formula; symmetry; system; method; result; observed
monoclinic CsKScBiSe4; P2/m; -; PBEsol; "hole mass (harmonic mean over directions) 0.711 m_e; shear modulus (Hill average) 22.52 GPa; Young's modulus (Hill average) 56.67 GPa; Poisson's ratio (Hill average) 0.259; longitudinal speed of sound in a polycrystal 3.619 km/s"; -
Hg3STe2; Cmc21; -; r2SCAN+rVV10; formation energy -0.2 eV/atom; -
orthorhombic InGaO3; Cmc2_1; +0.75% [100] uniaxial strain; r2SCAN+D3(BJ); "energy relative to the unstrained cell 0.421 meV/atom; uniaxial stress, positive in tension 1.461 GPa"; -
cubic NbWCr2; Fm-3m; using the VWCr2 cell parameters; r2SCAN; magnetic moment 0.0 μB/atom; -
hexagonal Ni6SnSb; P-6m2; -; r2SCAN; density of states within about 0.2 eV of the Fermi level 0.622 states/eV per atom; -
orthorhombic In2GaAlSb4; Pmm2; -; r2SCAN; electron effective mass 0.03 m_e; -
ferroelectric LiNbO3; R3c; -1% biaxial strain in the (11-20) plane; N12; volume 10 Å³/atom; unstrained LiNbO3 (R3c): volume = 10.62 Å³/atom (300 K, diffraction)
cubic Hf3VN; Pm-3m; -; SevenNet-0 (machine-learned potential); volume 18 Å³/atom; -
orthorhombic GaTaO4; Pnc2; -; rev-vdW-DF2; calculated band gap 3.4 eV; GaTaO4 (P2/c): band gap = 4.61 eV (powder, diffuse reflectance)
tetragonal ZrHfAg; P4/nmm; -; HSE06; density of states within about 0.2 eV of the Fermi level 0.916 states/eV per atom; -
Ta3Ti2CN4; P-6m2; -; PET-OMat-S (machine-learned potential); volume 11 Å³/atom; -
tetragonal Pd2CuIn; P4/mmm; -; PET-OMat-S (machine-learned potential); lowest optical phonon at the zone centre (negative if imaginary) 102.8 cm⁻¹; -